Crystal, Symmetry, Case, Method, Remark, Volume [Å^3/atom], experiment
Be5Zr, P6/mmm, -, HISS, -, 10.3, -
InAlPAs, P2221, -, DFT-r2SCAN, -, 24.2, -
BaMg2O3, Immm, -, SG4, -, 13.1, -
CsO3Cl, #11, -, DFT-HSE06, -, 23.4, "CsO3Cl (R3m): volume 19.67 Å³/atom (298 K, diffraction)"
WTaAl2, #65, -, MS1, -, 15.8, -
ZnAl2GeN4, I-42m, -, DFT-r2SCAN, -, 10.9, -
Ta2AgAl5, #123, -, BEEF-vdW, -, 16.6, -
RhPSe, P213, -, DFT-PBEsol, -, 16.1, -
TaSe2F, #74, -, mBEEF, -, 25.4, -
boron phosphide, #187, -1% uniaxial strain along [1-100], r2SCAN+rVV10, -, 16.3, unstrained BP (F-43m): volume 11.77 Å³/atom (diffraction)
CdPo, F-43m, -, DFT-r2SCAN, -, 38.5, volume 37.01 Å³/atom (diffraction)
Ti2Se, #194, -, optB86b-vdW, -, 17.3, Ti2Se (Pnnm): volume 16.46 Å³/atom (diffraction)
Sb4AlNAs4, #82, +0.5% uniaxial strain along [110], DFT-HSE06, -, 24.5, -
r-boron nitride, -, at 4 GPa, r2SCAN+rVV10, -, 8.1, BN (F-43m) at ambient pressure: volume 5.91 Å³/atom (diffraction)
YPtSn, #186, -, DFT (LDA), -, 21.1, -
Ga2AlBAs4, #160, -, GFN1-xTB (tight binding), -, 20.7, -
IrSn2, #140, -, DFT-PBEsol, -, 19.6, IrSn2 (Fm-3m): volume 21.22 Å³/atom (diffraction)
Li2TlAsO4, #121, -, DFT-r2SCAN, -, 13.3, -
CaHfV2O8, #119, -, DFT-r2SCAN, -, 12.5, -
SrScCuTe3, #63, -, DFT (LDA), -, 25.7, -
LiO8, Cm, at 1.5 GPa, DFT-HSE06, doubtful: it relaxed to a cell whose proportions differ from the given one's by over 8%, 10.3, -
Rb4AuBr3, #65, -, DFT-r2SCAN, -, 41.7, -
Ni3N, P6322, -, DFT-PBEsol, -, 9.5, -
BaBiO2I, #107, -, r2SCAN+D3(BJ), -, 24.2, BaBiO2I (Cmcm): volume 24.69 Å³/atom (diffraction)
rocksalt lead selenide, -, -, rSCAN, -, 29.4, "volume 28.45 Å³/atom (120 K, diffraction)"
PrYO2, #166, -, DFT-PBEsol, -, 19.0, -
Ba2InPO6, #225, +1.5% biaxial strain in the (001) plane, DFT-PBEsol, -, 12.4, -
Nb3Ni2, #139, -, DFT-HSE06, -, 15.0, -
Zr2S2SeTe, #156, +1.5% biaxial strain in the (0001) plane, r2SCAN+D3(BJ), -, 25.9, -
Ti6Ga2C, P4/mmm, +1% uniaxial strain along [001], DFT-HSE06, -, 15.1, -
ZrTiTe4, C2/m, at 3 GPa, rVV10, -, 27.6, -
KRbPdO2, #12, -, DFT-HSE06, -, 17.2, -